Formula, Symmetry, System, expt., Theory, Remark, Result
Li2WO4, #5, -, "Li2WO4 (R-3): optical gap 3.5 eV (indirect-transition Tauc fit, Kubelka-Munk Tauc plot)", r²SCANh, -, computed E_g^dir 4.65 eV; computed band gap including spin-orbit coupling 4.34 eV; density 5.90 g/cm3; decomposition energy ΔE_d (compound minus competing phases) 53 meV atom⁻¹
Ba2MgO3, #15, -, -, r2SCAN, -, modulus of elasticity in shear 36 GPa; Young's modulus of elasticity 94 GPa
BaSnO3, #194, -, "BaSnO3 (Pm-3m): density 7.24 g/cm³; BaSnO3 (cubic perovskite, Pm-3m): smallest direct gap 3.57 eV (single crystal, 300 K, STEM-EELS)", HSE06, -, computed E_g^dir 3.59 eV; density 6.91 g/cm3; decomposition energy ΔE_d (compound minus competing phases) 27 meV atom⁻¹
HfZrAs2, R-3m, spin-orbit: if heavy, -, "the Boltzmann equation for a metal (on r²SCAN's electron-phonon coupling, with PBEsol's spin-orbit correction)", -, "phonon-limited electrical resistivity at 300 K 45.26 μΩ cm; phonon-limited resistivity at 300 K along the most conductive direction (r2SCAN, with any spin-orbit correction) 44.71 μΩ cm; resistivity along the most resistive direction divided by that along the least resistive (r²SCAN, any spin-orbit correction included) 1.04; r2SCAN electron mean free path at 300 K, including any spin-orbit correction 2.5 nm; Drude relaxation time at 300 K (r2SCAN, with any spin-orbit correction) 3.2 fs; line resistivity at 8 nm linewidth and 300 K (square cross-section, r2SCAN with any spin-orbit coupling correction) 58.1 μΩ cm"
PtCu6Au, #225, -, -, r2SCAN, -, magnetic moment per atom 0.0 μB/atom
Te4S, C2, (11-2) surface, -, r²SCAN+rVV10, -, surface energy 0.2 J/m^2
K3Mn2O8, R-3m, -, -, PBEsol, the magnetic order is undecided, largest atom-resolved magnetic moment 0.34 Bohr magnetons; magnetic polarization J 0.06 T; magnitude of the spin polarization at the Fermi level 100 %; energy gain of the FM state over the most stable alternative spin configuration 4 meV per magnetic atom
CsPbF3, Amm2, (122) surface, -, r²SCAN+rVV10, -, surface energy 0.2 J/m^2
Nd2WO6, #19, -, Nd2WO6 (C2/c): volume 13.86 Å³/atom (diffraction), r²SCAN+U, -, atomic volume 14 Å^3/atom
Tl2Ta3NbO11, #20, -, -, r2SCAN, -, magnetic moment per atom 0.0 μB/atom
LiCuAl4, #123, -, -, r2SCAN, -, computed band gap 0.0 eV
PbSb2O6-type CaSb2O6, -, -, -, r2SCAN, -, magnetic moment per atom 0.0 μB/atom
MgV2O4, #88, temperature: 600, -, r²SCAN+U, -, "relative weight of four-phonon processes in the scattering of heat-conducting phonons at 600 K (r2SCAN+U Boltzmann transport) 6.7 %; phonon mean free path at 50% cumulative lattice thermal conductivity at 600 K (BTE, r2SCAN+U) 56.5 nm"
Hf4TeS, P-3m1, -, -, r2SCAN, -, density 11.37 g/cm3; decomposition energy ΔE_d (compound minus competing phases) 76 meV atom⁻¹; cohesive energy E_c 5.96 eV atom⁻¹; N(E_F) 0.33 per eV per atom
Li3SnGe2, I41/a, (100) surface, -, r²SCAN+rVV10, -, surface energy 0.6 J/m^2
CaZn2In2, #139, -, -, r2SCAN, -, magnetic moment per atom 0.0 μB/atom